Calculated properties

Task: estimate the PET-OMat-S (machine-learned potential) result for trigonal V5TaSiC3 (P3m1, no. 156).
Answer: volume per atom 12.1 Å³ per atom

Task: estimate the HSE06 hybrid DFT result for monoclinic W2Co2NiRh (C2, no. 5) (+0.8% biaxial strain in the (001) plane).
Answer: volume per atom 12.6 Å³ per atom

Task: estimate the MACE-MPA-0 (machine-learned potential) result for Sr2ZrBiO6 (P21/c) (-0.75% uniaxial strain along [010]).
Answer: volume per atom 15.2 Å³ per atom

Q: What does PBEsol+U give for tetragonal ordered Zr0.5Ti0.5O2 (I-4m2, no. 119)?
A: The volume per atom is 12.8 Å³ per atom.

Task: estimate the DFT-LDA result for Cs2SiH6 (Fm-3m) (-2% uniaxial strain along [001]).
Answer: volume per atom 15.2 Å³ per atom

Q: What does r2SCAN meta-GGA give for NaAuSe (Cmme)?
A: The volume per atom is 26.4 Å³ per atom.

Q: What does GGA-PBEsol give for MgLa2TaO6 (R-3) (-1% biaxial strain in the (11-20) plane)?
A: The volume per atom is 12.4 Å³ per atom.

Q: What does GGA-PBEsol give for NpOs2Si2 (I4/mmm)?
A: The volume per atom is 16.2 Å³ per atom.

Q: What does r2SCAN meta-GGA give for tetragonal Ba2CoPtN (P4/mmm, no. 123) (at 4 GPa)?
A: The volume per atom is 21.8 Å³ per atom.

Q: What does HSE06 hybrid DFT give for monoclinic Cs2Cu2HfSe4 (C2, no. 5)?
A: The volume per atom is 30.6 Å³ per atom.

Q: What does r2SCAN meta-GGA give for cubic Hf2Zr6ON (Fm-3m, no. 225) (+0.5% uniaxial strain along [110])?
A: The volume per atom is 18.8 Å³ per atom.

Task: estimate the HSE06+D3(BJ) result for triclinic C18H12CuS12 (P-1, no. 2) (+1.5% biaxial strain in the (010) plane).
Answer: volume per atom 12.5 Å³ per atom
When unstrained C18H12CuS12 (P-1) is measured, the volume is 12.90 Å³/atom (293 K, diffraction).

Q: What does HSE06 hybrid DFT give for tetragonal GaCu2Ag (P4/mmm, no. 123)?
A: The volume per atom is 14.2 Å³ per atom.

Q: What does HSE06 hybrid DFT give for CoNi2Rh3Al6 (Pm)?
A: The volume per atom is 12.6 Å³ per atom.

Task: estimate the r²SCAN+D3(BJ) result for orthorhombic SNF3 (Pnma, no. 62) (at 6 GPa).
Answer: volume per atom 11.5 Å³ per atom

Q: What does rev-vdW-DF2 give for AuGaP2Se6 (P-31c)?
A: The volume per atom is 23.5 Å³ per atom.

Task: estimate the PET-MAD-S 1.6 (machine-learned potential) result for Na3SiH7 (P4/mbm).
Answer: volume per atom 10.4 Å³ per atom

Q: What does HSE06 hybrid DFT give for TlPtF3 (Pm-3m)?
A: The volume per atom is 16.5 Å³ per atom.

Q: What does r²SCANh give for rhombohedral antimony telluride (R-3c, no. 167) (-2% uniaxial strain along [1-100])?
A: The volume per atom is 39.9 Å³ per atom.
In the lab, unstrained Sb2Te3 (R-3m) shows a volume of 31.97 Å³/atom (302 K, diffraction).

Q: What does GGA-PBEsol give for trigonal GeSi5 (P-3m1, no. 164)?
A: The volume per atom is 20.6 Å³ per atom.

Q: What does GGA-PBEsol give for hexagonal YPdGa (P-62m, no. 189) (-0.8% biaxial strain in the (0001) plane)?
A: The volume per atom is 18.9 Å³ per atom.

Task: estimate the AM05 result for orthorhombic BaCa2Sn (Cmcm, no. 63).
Answer: volume per atom 38.5 Å³ per atom

Task: estimate the r²SCAN+D3(BJ) result for orthorhombic sodium hydrosulfide (Cmme, no. 67).
Answer: volume per atom 18.2 Å³ per atom

Task: estimate the HSE06 hybrid DFT result for trigonal ordered In0.5Sc0.5BN2 (P3m1, no. 156).
Answer: volume per atom 10.2 Å³ per atom